| crystal | space group | system | method | remark | result | expt. |
|---|---|---|---|---|---|---|
| PbGeI₄ | C2/m, monoclinic | freestanding sheet, 1L nanosheet | r2SCAN | - | ionization energy 6.33 eV | - |
| Hf6TiN7 | R-3 | neutral N vacancy (next to 6 Hf), 28-atom cell | mBEEF | - | density of states within about 0.4 eV of the Fermi energy 0.347 states/eV per atom | - |
| Co₄Pt₄Mn | I4/mmm, tetragonal | - | r2SCAN | - | volume 13.4 Å^3/atom | - |
| half-Heusler PtErSb | - | - | TM | - | density of states within about 0.4 eV of the Fermi energy 1.521 states/eV per atom; spin polarisation near the Fermi level -89.22 %; maximum site-projected spin moment 2.801 μB | - |
| Al₂GaP₂Sb | Imm2, orthorhombic | neutral Sb-on-Ga antisite defect (Sb_{Ga}), 30-atom simulation cell, with respect to the elemental phases | PBEsol | - | defect formation enthalpy ΔH_f 1.90 eV | - |
| TaNbMo2 | Cmm2 | (010) surface, 4.6 Å film | r2SCAN | - | WF 4.57 eV | - |
| Hf4CuZn | P4/mmm | (110) surface, 4.5 Å film | PBEsol | - | WF 4.21 eV | - |
| SmCo2Si2 | I4/mmm | - | PBEsol | - | volume 14.7 Å^3/atom | - |
| SrRh2Zn2 | I4/mmm | - | HSE06 | - | density of states within about 0.2 eV of the Fermi energy 0.318 states/eV per atom | - |
| scheelite-type VScO₄ | - | - | HSE06 | - | calculated largest gap near E_F 4.115 eV; calculated energy gap between occupied and unoccupied states 4.115 eV | VScO4 (I41/amd): optical gap 3.49 eV (77 K, lowest band of the luminescence excitation spectrum) |
| PdNb₅TiTa | Immm, orthorhombic | - | PET-MAD-S 1.6 (machine-learned potential) | - | volume 17.4 Å^3/atom | - |
| Y4Al2O | - | (100) film, about 11 Å thick (on the ordered crystal's own axes), with In for the outermost Y | PBEsol | - | density of states within about 0.2 eV of the Fermi energy 0.724 states/eV per atom | - |
| AlAgO₂(110) surface | I-42d, tetragonal | thickness t = 5.2 Å | r2SCAN | - | ionization energy 5.96 eV | - |
| BiSnAu₂In | C2/m, monoclinic | - | HSE06 | doubtful: it includes the strain energy of another functional's geometry | enthalpy of formation -0.09 eV atom⁻¹ | - |
| Al₂ZnPtY | I4mm, tetragonal | neutral Al-on-Pt antisite defect (Al_{Pt}), supercell of 25 atoms | r2SCAN+SOC | - | density of states within about 0.4 eV of the Fermi energy 0.397 states/eV per atom | - |
| RhSrAs | P6₃/mmc, hexagonal | Ba-for-Sr substitution (Ba_{Sr}), sublattice concentration 1/8 | r2SCAN | - | a-axis lattice constant 4.189 angstrom; unit cell dimension c 9.240 angstrom; doped-site bond distance d_avg, averaged over the 12 nearest neighbours 3.375 angstrom; relative change in volume per atom 1.265 % | - |
| rock-salt BaPo(110) surface | - | thickness t = 12.5 Å | PBEsol | - | electron affinity χ 2.72 eV | - |
| double perovskite WNiCa₂O₆(010) surface | - | thickness t = 8.3 Å | r2SCAN | - | magnetization M 0.20 μB per atom | - |
| Ag₃Au₄La₂(001) surface | Fmmm, orthorhombic | thickness t = 7.2 Å | r2SCAN | - | calculated energy band gap 0.00 eV | - |
| Pt₆Rh₂Ru(100) surface | C2/m, monoclinic | thickness t = 8.2 Å | LDA | - | WF 5.50 eV | - |
| Hf₅Te₄(110) surface | I4/m, tetragonal | thickness t = 22.5 Å | r2SCAN+rVV10 | - | γ_surf 0.74 J/m2 | - |
| Co₈NbMg₃ | P3m1, trigonal | neutral Nb-on-Co antisite defect (Nb_{Co}) (site 4 of 4), supercell of 36 atoms | r2SCAN | - | density of states within about 0.4 eV of the Fermi energy 0.788 states/eV per atom; spin polarisation near the Fermi level -48.40 %; total magnetization of the cell 34.18 μB; maximum site-projected spin moment 1.833 μB | - |
| HfFe6Ge4Si2 | P6/mmm | Zn substituting for Fe, 1 in 18 | PBEsol | doubtful | a-axis lattice constant 4.924 angstrom; unit cell dimension c 7.807 angstrom; doped-site bond distance d_avg, averaged over the 10 nearest neighbours 2.511 angstrom; relative change in volume per atom 0.720 % | - |
| Ti3Cu4In | P4/mmm | neutral Ti vacancy (site 1 of 3), 32-atom cell, from the pure elements | PET-OMat-S (machine-learned potential) | - | defect formation enthalpy ΔH_f 1.63 eV | - |